First-principles data

We ran HSE on trigonal Ga2AlAs2Sb [#156] and found that its theoretical largest energy gap near the Fermi level is 0.293 eV and its theoretical HOMO-LUMO gap is 0.293 eV. When rhombohedral Pb3SnTe4 [#166] is calculated with evGW0@r²SCAN, the theoretical largest energy gap near the Fermi level is 0.767 eV and the theoretical HOMO-LUMO gap is 0.767 eV. We ran DD-PBE0 on a gold atom occupying a zinc lattice site in rhombohedral ZnPbF6 [#148] (on 1 of 4 sublattice sites) (remark: doubtful) and found that its theoretical largest energy gap near the Fermi level is 3.640 eV. When Cs substituting for Rb in RbI3 [Pnma] (1 in 8) is calculated with evGW@r²SCAN, the theoretical largest energy gap near the Fermi level is 4.327 eV and the theoretical HOMO-LUMO gap is 4.327 eV. We ran HSE on a lutetium atom occupying a bismuth lattice site in rhombohedral double perovskite Ba2BiTaO6 (on 1 of 4 sublattice sites) and found that its theoretical largest energy gap near the Fermi level is 3.689 eV and its theoretical HOMO-LUMO gap is 3.689 eV. Experimentally, Ba2BiTaO6 (R-3) has a band gap of 3.2 eV (film, 40 nm, optical absorption). When tetragonal CuHg2GaTe4 [#121] is calculated with M06, the theoretical largest energy gap near the Fermi level is 1.088 eV and the theoretical HOMO-LUMO gap is 1.088 eV. When As substituting for Te in SrLaAgSTe2 [Cmcm] (1 in 12) is calculated with HSE (remark: doubtful: a missing or small moment may come from starting with too little spin, or none), the theoretical largest energy gap near the Fermi level is 1.360 eV. When a phosphorus atom occupying an arsenic lattice site (next to 2 Al and 2 B) in tetragonal AlBAs2 [#115] (on 1 of 16 sublattice sites) is calculated with vdW-DF-cx, the theoretical largest energy gap near the Fermi level is 0.600 eV and the theoretical HOMO-LUMO gap is 0.600 eV. When a rubidium atom occupying a barium lattice site (6-fold site) in monoclinic Ba3MoO6 [#14] (on 1 of 12 sublattice sites) is calculated with DD-RSH-CAM, the theoretical largest energy gap near the Fermi level is 1.592 eV, the theoretical HOMO-LUMO gap is 1.310 eV, the net spin magnetisation per cell is 1 Bohr magnetons and the largest on-site spin moment is 0.476 Bohr magnetons. When a lutetium atom occupying a lanthanum lattice site (6-fold site) in monoclinic La3AgO6 [#10] (on 1 of 12 sublattice sites) is calculated with HSE (remark: doubtful), the theoretical largest energy gap near the Fermi level is 2.405 eV. When a chlorine atom occupying an oxygen lattice site (next to 1 Ge) in tetragonal Ba2MgGe2O7 [#113] (on 1 of 14 sublattice sites) is calculated with TASK, the theoretical largest energy gap near the Fermi level is 3.176 eV and the theoretical HOMO-LUMO gap is 1.439 eV. When BaNCOI [Pnma] is calculated with HSE, the theoretical largest energy gap near the Fermi level is 5.652 eV and the theoretical HOMO-LUMO gap is 5.652 eV. When a bismuth atom occupying a sulfur lattice site (site 4 of 4) in monoclinic Ag2ZnSiS4 [#7] (on 1 of 16 sublattice sites) is calculated with r²SCAN (remark: doubtful), the theoretical largest energy gap near the Fermi level is 0.844 eV. In experiments on undoped Ag2ZnSiS4 (Pc), the optical gap is 3.28 eV. We ran M06-SX on Re substituting for Bi in MgBi2O6 [P42/mnm] (1 in 8) and found that its theoretical largest energy gap near the Fermi level is 0.355 eV and its theoretical HOMO-LUMO gap is 0.000 eV. In the lab, undoped MgBi2O6 (trirutile, P42/mnm) shows a band gap of 1.61 eV. When B-V2O5 is calculated with HSE, the theoretical largest energy gap near the Fermi level is 2.779 eV and the theoretical HOMO-LUMO gap is 2.779 eV. In experiments on V2O5 (Pmmn), the band gap is 2.34 eV. We ran HSE on tetragonal Sr4As2Te [#141] and found that its theoretical largest energy gap near the Fermi level is 1.869 eV and its theoretical HOMO-LUMO gap is 1.869 eV.